Computed values

Crystal & Space group & Case & Method & Remark & Result & measured \\
\hline
Si with 1 added N and 2 extra Si (configuration 457599) & - & - & our DFT code (PBEsol) & - & total energy change from the initial state 1.00 eV & - \\
lanthanum scandium sulfide (LaScS₃) & No. 62 & - & HSE06 & - & calculated smallest valence-to-conduction band separation at the same k-point 2.79 eV & - \\
copper beryllium aluminum telluride (CuBe₂AlTe₄) & No. 121 & - & r²SCAN+rVV10 & - & net magnetization 0.00 Bohr magnetons per atom & - \\
NdThP3Se & P21/m & - & HSE06 & 4f levels left out & calculated smallest valence-to-conduction band separation at the same k-point 0.33 eV & - \\
VNaTeO₆ & No. 143 & - & r²SCAN+U & - & ΔEf -1.77 eV/atom & - \\
HfScO₂Br₂ & No. 25 & - & HSE06+D3 & - & net magnetization 0.00 Bohr magnetons per atom & - \\
lanthanum tantalum nitride (La₃Ta₂N₆) & No. 12 & - & r²SCAN & - & atomic volume 15.3 Å^3/atom & La3Ta2N6 (I4/mmm): volume = 15.38 Å³/atom (293 K, diffraction) \\
intermetallic Pd₂CuAg₅ & No. 123 & - & r²SCAN & - & crystal density 10.62 g/cc; energy above the convex hull of competing phases 42 meV atom⁻¹; cohesion energy 3.34 eV/atom; density of states at the Fermi energy 0.31 per eV per atom & - \\
SrPbB₂O₆ & No. 148 & - & r²SCAN+rVV10 & - & crystal density 5.48 g/cc; energy above the convex hull of competing phases 7 meV atom⁻¹; cohesion energy 5.86 eV/atom & - \\
NbOI2 & C2 & - & HSE06+D3 & - & net magnetization 0.00 Bohr magnetons per atom & - \\
Ba₃Si₆O₁₂N₂ & No. 147 & - & r²SCAN & - & crystal density 4.18 g/cc; energy above the convex hull of competing phases -14 meV atom⁻¹; cohesion energy 6.31 eV/atom & - \\
BiHgO2Cl & R-3m & - & r²SCAN+rVV10 & - & net magnetization 0.00 Bohr magnetons per atom & - \\
Al2O3: the α-Al2O3(0001) surface with 1 C, 1 F, 1 O and 1 H added, structure 484248 & - & - & our DFT code (PBEsol) & - & total energy change from the initial state -8.24 eV & - \\
intermetallic CaThIr & No. 11 & - & r²SCAN+rVV10 & - & atomic volume 29.4 Å^3/atom & - \\
intermetallic Lu₂PdAg & No. 225 & - & PBEsol & - & net magnetization 0.00 Bohr magnetons per atom & - \\
lithium tin nitride (LiSn₂N₃) & No. 36 & - & r²SCAN & - & crystal density 5.62 g/cc; energy above the convex hull of competing phases 35 meV atom⁻¹; cohesion energy 3.87 eV/atom & - \\
SrMgF₄ (strontium magnesium fluoride) & No. 36 & - & r²SCAN & - & crystal density 3.94 g/cc; energy above the convex hull of competing phases 18 meV atom⁻¹; cohesion energy 5.18 eV/atom & SrMgF4 (Cmcm): density = 3.9 g/cm³ (X-ray density, X-ray powder diffraction) \\
Cu/Ir(111), 250 °C, 2 Pa & - & - & VASP (RPBE) & counted from water less hydrogen & O adsorbate energy 0.66 eV & - \\
yttrium thorium nitride (YTh₃N₅) & No. 156 & - & r²SCAN & - & atomic volume 17.5 Å^3/atom & - \\
VO3 (threefold site) adjacent to Ti and Sr in HfO₂ with Δμ(O) = −4.5 eV & - & - & our DFT code (r²SCAN, Freysoldt) & - & thermal trap depth (1st electron) 1.47 eV & - \\
HgFe12O13Cl12 & Pm & - & r²SCAN+U+rVV10 & - & calculated offset of the lowest direct gap above the band gap Eg in a free-standing single layer 0.00 eV; ionisation energy of a free-standing layer 7.83 eV; vacuum level difference across the freestanding monolayer 0.05 eV; calculated bulk-to-monolayer band-gap widening 0.04 eV; total magnetic moment per area of an isolated single layer 0 μB per nm² & - \\
TlSbF8 & P21 & (001) surface & r²SCAN+rVV10 & - & ionisation potential from a semi-local functional 11.14 eV; E_vac − E_CBM (semilocal DFT) 8.45 eV & - \\
CaICl (calcium chloride iodide) & No. 129 & - & r²SCAN & - & calculated smallest valence-to-conduction band separation at the same k-point 4.73 eV & - \\
O3-ScNaO₂ & - & - & r²SCAN & - & crystal density 3.54 g/cc; energy above the convex hull of competing phases -194 meV atom⁻¹ & - \\